Simulation summary

Pd₈Ge₃Si (Pmm2, No. 25) / MACE-MPA-0 (machine-learned potential) / average volume per atom 15.2 Å^3/atom
Nb₂W₂S₇Se (P3m1, No. 156), uniaxial strain ∥ [1-100]: +1.5% / DFT (LDA) / computed VBM–CBM gap 0.00 eV
ReSeTe (P6₃mc, No. 186) / DFT-r2SCAN / DOS within ~0.2 eV of EF 0.787 states/eV per atom
Y₂O₃ (P2₁/m, No. 11) / DFT-PBE / Voigt–Reuss–Hill shear modulus 39.10 GPa / VRH Young's modulus 107.1 GPa / relative energy E_rel (reference: Ia-3 structure) 90.80 meV per atom / VRH Poisson's ratio 0.369 / speed of sound (longitudinal, polycrystalline) 5.916 km/s [expt.: Y2O3 (Ia-3): shear modulus = 66.3 GPa (single crystal, 295 K, Brillouin spectroscopy), Poisson's ratio = 0.3 (polycrystal, 99.99% dense, ultrasonic pulse-echo), longitudinal speed of sound = 6.88 km/s (at room temperature, by a pulse-echo method, on a polycrystal); Y2O3 (bixbyite, Ia-3): Young's modulus = 175 GPa]
Pb2CaI6 (P3m1), -0.75% biaxial strain in the (0001) plane / r²SCAN+D3(BJ) / electron effective mass m* 0.37 m0
Cu₂Al₃ (P-3m1, No. 164) / EAM (force field) / average volume per atom 16.0 Å^3/atom
HgCdSeTe (R3m, No. 160) / DFT-PBEsol / D_calc 6.862 g/cm3 / average nearest-neighbour interatomic distance 2.697 Å / unit-cell edge length a 4.467 Å / lattice parameter c 21.83 Å / mean bond length between the Cd site and its 4 nearest neighbours 2.721 Å
zinc-blende GaAs (F-43m), +1% uniaxial strain along [110] / GFN1-xTB (tight binding) / average volume per atom 24.2 Å^3/atom [expt.: unstrained GaAs (F-43m): volume = 22.59 Å³/atom (diffraction)]
NaBiZr2O6 (P4/mmm) / DFT-PBEsol / ΔHf -2.57 eV/atom
ZrNbN₂ (P3m1, No. 156) / DFT (LDA) (remark: doubtful: it includes the strain energy of another functional's geometry) / ΔHf -2.00 eV/atom
SrWO₄ (I4₁/amd, No. 141), with the lattice vectors of CaWO₄ / HSE06@PBE / computed smallest direct gap 6.341 eV
Al₂AsSb (R3m, No. 160), biaxially strained by -0.75% in the (0001) plane / DFT-r2SCAN / total energy per atom referenced to zero strain 1.367 meV per atom / mean in-plane stress σ∥ (positive = tensile) -1.082 GPa
beta-W / PET-OMAD-S (machine-learned potential) / energy relative to fcc -392.5 meV per atom
Zr5TiN6 (C2/m) / MACE-MPA-0 (machine-learned potential) / average volume per atom 11.9 Å^3/atom
C54 TiSi2 (Fddd), at 6 GPa / DFT (LDA) / DOS within ~0.2 eV of EF 0.350 states/eV per atom
SnHgSeTe (Pm) / rVV10 / average volume per atom 29.4 Å^3/atom
Sn₃S₅Se (P3m1, No. 156) / PET-MAD-S 1.6+D3(BJ) (machine-learned potential) / lowest optical-branch frequency at the BZ center (negative for an imaginary mode) 23.70 cm⁻¹
SiCN₂H₅BrCl₂ (Pmm2, No. 25), P = 2 GPa / rev-vdW-DF2 / computed VBM–CBM gap 0.89 eV
Sn₂GeSi₅ (P3m1, No. 156) / DFT-PBEsol / DOS within ~0.2 eV of EF 0.219 states/eV per atom
SiGe (Pmma, No. 51), P = 1.5 GPa / GFN1-xTB (tight binding) / lowest optical-branch frequency at the BZ center (negative for an imaginary mode) 76.01 cm⁻¹
CrReO₆ (P4mm, No. 99) / PET-OMat-S (machine-learned potential) (remark: doubtful: it relaxed to a cell whose proportions differ from the given one's by over 8%) / C44 11.92 GPa / VRH Poisson's ratio 0.202
Zr₂SnSiO₈ (Pmmm, No. 47) / LAK (remark: doubtful: it includes the strain energy of another functional's geometry) / ΔHf -2.90 eV/atom
NiAgCu2 (P2) / DFT (LDA) / average volume per atom 12.2 Å^3/atom
Co2NiSi6 (I4/mmm), -0.8% biaxial strain in the (110) plane / DFT-PBE / relative change in the (110) interplanar spacing 0.994 %
Mg₃Zn₂O₅ (R-3m, No. 166) / vdW-DF2 / ΔHf -2.64 eV/atom
SnPbSeTe (P21/m), +2.4% biaxial strain in the (100) plane / PET-OMAD-S (machine-learned potential) / average volume per atom 30.6 Å^3/atom
ZnSiN₂ (R3m, No. 160) / SCAN / computed VBM–CBM gap 1.08 eV
InGa2Sb2As (P3m1) / DFT-PBEsol / D_calc 5.539 g/cm3 / average nearest-neighbour interatomic distance 2.619 Å / unit-cell edge length a 4.317 Å / lattice parameter c 10.64 Å / mean bond length between the Sb site and its 4 nearest neighbours 2.681 Å
NbVO4 (Cmmm) / DFT-PBEsol / computed VBM–CBM gap 0.00 eV
Ta₂O₅ (Pmmn, No. 59), +2.25% (001) biaxial strain, out-of-plane dimension fixed / DFT-PBEsol / directionally averaged hole effective mass (harmonic mean) 2.266 m0 / total energy per atom referenced to zero strain 23.30 meV per atom / mean in-plane stress σ∥ (positive = tensile) 11.76 GPa
KSrI₃ (P4/mbm, No. 127) / DFT-PBE / D_calc 3.381 g/cm3 / average nearest-neighbour interatomic distance 3.367 Å / unit-cell edge length a 8.791 Å / lattice parameter c 6.450 Å / mean bond length between the I site and its 2 nearest neighbours 3.260 Å
HgZnSSe (R3m, No. 160) / DFT-PBEsol / C33 107.9 GPa / C44 18.74 GPa / VRH Poisson's ratio 0.348 / speed of sound (longitudinal, polycrystalline) 3.708 km/s / transverse elastic wave velocity in the polycrystal 1.791 km/s / Debye temperature from elastic constants 208.5 K